EAM (force field) predicts that TaW3Cu2 in Cmmm (-3% uniaxial strain along [010]) (remark: doubtful: it relaxed to a cell whose proportions differ from the given one's by over 8%) has a volume of 15 Å³ per atom. BEEF-vdW gives Ru2Pd8Ga in No. 12 a density of states within about 0.4 eV of the Fermi level of 1.112 states/eV per atom. HSE06 gives NaGaCr2O8 in No. 12 a shortest distance from Ga to its first shell of neighbours of 1.969 Å and a longest distance from Ga to its first shell of neighbours of 1.975 Å. PET-MAD-S 1.6 (machine-learned potential) predicts that Ni2In in No. 62 (under uniaxial strain of +1.5% in the [001] direction, other dimensions fixed) has an energy relative to the unstrained cell of 2.111 meV/atom and a uniaxial stress, positive in tension of 3.248 GPa. r²SCAN+rVV10 gives Zr4C2PSe in No. 187 (remark: doubtful: it includes the strain energy of another functional's geometry) an energy of formation of -1.4 eV per atom. HSE06+D3(BJ) predicts that C2H4Se2 in No. 33 has a volume of 15 Å³ per atom. r2SCAN predicts that WMoO5 in No. 51 has a density of 7.112 g/cm³, a mean distance to the nearest neighbour of 1.897 Å, a lattice constant a of 7.358 Å, a lattice constant b of 3.775 Å, a lattice constant c of 6.048 Å and a mean distance from the W site to its 6 nearest neighbours of 1.927 Å. r2SCAN predicts that Ga2Al3N5 in Imm2 (+6.75% shear strain between [001] and [100]) has a hole mass (harmonic mean over directions) of 0.628 m_e, an energy relative to the unstrained cell of 27.70 meV/atom and a shear stress of 12.13 GPa. HSE06 gives BaSr2Ag3O6 in No. 12 a density of states within about 0.4 eV of the Fermi level of 0.124 states/eV per atom. LDA predicts that TiMnCoGa in No. 216 has an energy of formation of -0.4 eV per atom. rigid-ion Morse (force field) gives BaGe4O9 in P321 (+0.8% biaxial strain in the (11-20) plane) an energy relative to the unstrained cell of 0.841 meV/atom and a mean in-plane stress, positive in tension of 1.190 GPa. r2SCAN gives BaAgAlF6 in P312 (at 1.5 GPa) a change in volume of -2.635 %. HSE06+D3 predicts that C4H5N3O2 in No. 1 (at 6 GPa) has a computed smallest direct gap of 2.960 eV and a hole mass (harmonic mean over directions) of 1.356 m_e. PET-OMat-S (machine-learned potential) predicts that MnPt7 in No. 139 has a bulk modulus of 198 GPa. AM05 gives BaIrPb in No. 129 (remark: doubtful: it includes the strain energy of another functional's geometry) an energy of formation of -0.1 eV per atom. BLYP predicts that HfGe in Immm has a density of states within about 0.2 eV of the Fermi level of 0.872 states/eV per atom and a mean Fermi velocity of 3.585 10⁵ m/s. PET-MAD-S 1.6 (machine-learned potential) gives PbZrO3 in No. 87 (at 5 GPa) a volume of 15 Å³ per atom. Experiment gives PbZrO3 (Pbam) at ambient pressure a volume of 14.25 Å³/atom (300 K, diffraction). HSE06 predicts that Pd5SnAs2 in Immm has a volume of 17 Å³ per atom. rev-vdW-DF2 gives rhombohedral Bi2Se3 in R-3m (+1% uniaxial strain along [11-20]) an energy relative to the unstrained cell of 0.510 meV/atom and a uniaxial stress, positive in tension of 0.576 GPa. vdW-DF gives La4PtSe3 in No. 65 (+1% axial strain in the [010] direction) a density of states within about 0.2 eV of the Fermi level of 0.725 states/eV per atom. mBJ predicts that SrMgO4 in No. 5 (remark: doubtful) has a mean electron mass of 1.69 electron masses. r2SCAN gives Mg2Nb2O7 in C2/m an energy of formation of -3.0 eV per atom. PET-OMat-S (machine-learned potential) gives Ta5C4N in R-3m a shear modulus (Hill average) of 145.4 GPa, a Young's modulus (Hill average) of 376.9 GPa, an elastic constant C11 of 503.6 GPa, an elastic constant C12 of 194.0 GPa, an elastic constant C13 of 228.9 GPa and an elastic constant C33 of 460.8 GPa. B3PW91 gives Tl2PdF3Br in Amm2 (+6.75% shear strain between [001] and [100]) a computed band gap of 3.2 eV.